First-principles data

| Formula | Space group | Case | Theory | Remark | Result | measured |
|---|---|---|---|---|---|---|
| CaCo2As2 | I4/mmm, no. 139 | (101) slab, 7.4 Å film | PBEsol | - | average DOS within approximately ±0.2 eV of the Fermi level 0.602 states/eV per atom; maximum atom-resolved spin moment 0.000 Bohr magnetons | - |
| HfWC | P3m1 | - | PET-OMat-S (machine-learned potential) | - | K0 219 GPa | - |
| CdFeBr4 | C2/m, no. 12 | nanosheet, 2 layers | LDA | - | magnetic moment 0.7 μB per atom | - |
| HfTiNbN3 | Imm2 | (010) surface, 6.5 Å film | PBEsol | - | mean nearest-neighbour (NN) spacing 2.103 Å; film thickness measured between the outermost atomic centers 4.583 Å; min. internuclear distance 2.001 Å | - |
| Sr2CaHg3 | P-3m1, no. 164 | - | r2SCAN | doubtful: it includes the strain energy of another functional's geometry | energy relative to the composition-weighted average of SrHg and CaHg in their Pm-3m forms 11.60 meV atom⁻¹ | - |
| YScTaNbO8 | P2, no. 3 | - | r2SCAN+rVV10 | doubtful: it includes the strain energy of another functional's geometry | enthalpy of formation -3.5 eV per atom | - |
| Zn4SnSiO8 | I-4, no. 82 | neutral vacancy on the Zn sublattice, 28-atom cell | PBE | - | total spin magnetic moment of the cell 2 Bohr magnetons; maximum atom-resolved spin moment 0.255 Bohr magnetons | - |
| MgZn2O3 | Cm, no. 8 | - | HSE06 | - | computed maximum gap around the Fermi energy 3.108 eV; computed E_gap (HOMO-LUMO) 3.108 eV | MgZn2O3 (alloy, P63mc): band gap = 3.99 eV (film, optical transmission) |